Simulation summary

Ti₃La₄O₁₂ (R-3, No. 148) by HSE06 => calculated smallest direct gap 4.535 eV; vs measured: band gap = 3.95 eV (powder, diffuse reflectance onset)
W3S4Se2, sheet, +2.4% biaxial strain in its plane by r²SCAN => hole mass (harmonic mean over directions) 1.543 m_e, energy relative to the unstrained cell 18.07 meV/atom, mean in-plane stress, positive in tension 3.907 N/m
NbSSe (P-6m2, No. 187), ε_biax = +1.5% in the (0001) plane by PBE+D3(BJ) => strain normal to the (0001) plane -0.630 %
Al₅As₄Sb (Cm, No. 8) by revTPSS => calculated smallest direct gap 1.250 eV